Computed values

Task: estimate the DFT-LDA result for ScTlSnBr6 [P312] (+1.5% uniaxial strain along [1-100]).
Answer: calculated smallest direct gap 2.508 eV

Q: What does r2SCAN meta-GGA give for GaZnAgSe3 [Cm, monoclinic]?
A: The calculated smallest direct gap is 0.586 eV.

Q: What does DFT (PBEsol) give for Al3InAs3P [P3m1, trigonal]?
A: The calculated smallest direct gap is 1.006 eV.

Task: estimate the GW (G₀W₀@r2SCAN) result for Al2GaInO6 [R3m, rhombohedral].
Answer: calculated smallest direct gap 4.600 eV

Task: estimate the DFT-LDA result for GaInP2 [Cmmm, orthorhombic] (at p = 1.5 GPa).
Answer: calculated smallest direct gap 0.955 eV
Experiment gives GaInP2 (alloy, F-43m) at ambient pressure a band gap of 1.9 eV (295 K).

Q: What does HSE06 hybrid DFT give for CuBiSeO [P4/nmm, tetragonal] ((001)-plane biaxial strain: +0.75%)?
A: The calculated smallest direct gap is 1.310 eV.

Q: What does HSE06+D3(BJ) give for HgLiBr3 [C2/m, monoclinic]?
A: The calculated smallest direct gap is 3.027 eV and the directionally averaged hole effective mass (harmonic mean) is 0.933 m_0.

Task: estimate the DFT-LDA result for SnSi5 [I-4m2, tetragonal] (at p = 4.5 GPa) (remark: doubtful: the gap is so narrow that the bands may be crossed or inverted).
Answer: calculated smallest direct gap 0.088 eV

Q: What does DD-r2SCANH give for MgNaBO3 [P-1, triclinic]?
A: The calculated smallest direct gap is 8.345 eV.

Q: What does HSE06 hybrid DFT give for HfCdF6 [Fm-3m, cubic]?
A: The calculated smallest direct gap is 8.336 eV.

Task: estimate the GW (G₀W₀@r2SCAN) result for MgSiS3 [R-3, rhombohedral].
Answer: calculated smallest direct gap 3.291 eV

Q: What does evGW0@PBEsol give for Cu2AlBSe4 [I-4] (-1.5% uniaxial strain along [001])?
A: The calculated smallest direct gap is 2.352 eV.

Task: estimate the DD-r2SCANH result for Y2CN2O2 [P63/mmc] (+2.25% uniaxial strain along [0001]).
Answer: calculated smallest direct gap 6.274 eV

Task: estimate the HSE06 hybrid DFT result for Cd4BeSe3Te2 [Imm2, orthorhombic].
Answer: calculated smallest direct gap 1.397 eV and directionally averaged hole effective mass (harmonic mean) 0.288 m_0

Q: What does HSE06 hybrid DFT give for Zn2OS [I-42d, tetragonal]?
A: The calculated smallest direct gap is 2.560 eV.

Q: What does HSE06 hybrid DFT give for wurtzite MgSe [P63mc] (+2% biaxial strain in the (0001) plane, other dimensions held)?
A: The calculated smallest direct gap is 3.389 eV.
In the lab, unstrained MgSe (zinc blende, F-43m) shows a band gap of 4.05 eV (300 K).

Task: estimate the ωB97X result for CdKClBr2 [P2_1/m, monoclinic] (lattice parameters set to RbCdClBr2 values).
Answer: calculated smallest direct gap 8.765 eV

Q: What does DD-RSH-CAM give for BAlAs2 [Pmm2, orthorhombic] ((001)-plane biaxial strain: -3%)?
A: The calculated smallest direct gap is 0.880 eV.

Task: estimate the r2SCAN meta-GGA result for Rb3BAs2 [C2/c].
Answer: calculated smallest direct gap 2.050 eV

Q: What does r2SCANh give for Cu2AgPS4 [Pmn2_1, orthorhombic] (+2.4% strain along the [010] axis, no transverse cell relaxation)?
A: The calculated smallest direct gap is 2.290 eV.

Q: What does r2SCAN+D3(BJ) give for AuCN [R3m]?
A: The calculated smallest direct gap is 3.324 eV.

Task: estimate the B1WC result for Li2H6PtO6 [P-3] (-2.25% biaxial strain in the (0001) plane).
Answer: calculated smallest direct gap 4.419 eV

Q: What does HSE06 hybrid DFT give for GaB4P4Sb [Imm2, orthorhombic] (remark: doubtful)?
A: The calculated smallest direct gap is 0.375 eV.

Task: estimate the r2SCAN meta-GGA result for ZnCdMgS3 [P3m1, trigonal] ((0001)-plane biaxial strain: -2.4%).
Answer: calculated smallest direct gap 2.238 eV

Q: What does r2SCAN meta-GGA give for PbO [P6_3/mmc, hexagonal] (lattice parameters set to BaO values) (remark: doubtful: the gap is so narrow that the bands may be crossed or inverted)?
A: The calculated smallest direct gap is 0.070 eV.
Experimentally, unstrained PbO (P4/nmm) has a smallest direct gap of 2.84 eV (300 K, optical absorption).

Q: What does HSE06 hybrid DFT give for LiNaS [P4_2/mmc, tetragonal]?
A: The calculated smallest direct gap is 4.146 eV.

Task: estimate the N12-SX result for zinc blende ZnSe.
Answer: calculated smallest direct gap 2.487 eV
In experiments on it, the band gap is 2.7 eV (p-type).

Q: What does HSE06 hybrid DFT give for SrS2 [C2/c, monoclinic] (lattice parameters set to SrSe2 values)?
A: The calculated smallest direct gap is 2.708 eV.

Task: estimate the r2SCAN0 result for Hg2OS [Cm, monoclinic].
Answer: calculated smallest direct gap 1.000 eV

Q: What does HSE06 hybrid DFT give for Al3ScN4 [R3m, rhombohedral] ((0001)-plane biaxial strain: -0.75%)?
A: The calculated smallest direct gap is 4.497 eV.

Task: estimate the HSE06 hybrid DFT result for MgGe2I6 [C2/m, monoclinic].
Answer: calculated smallest direct gap 3.020 eV

Task: estimate the HSE06 hybrid DFT result for Na2SiTeO6 [R3, rhombohedral].
Answer: calculated smallest direct gap 5.400 eV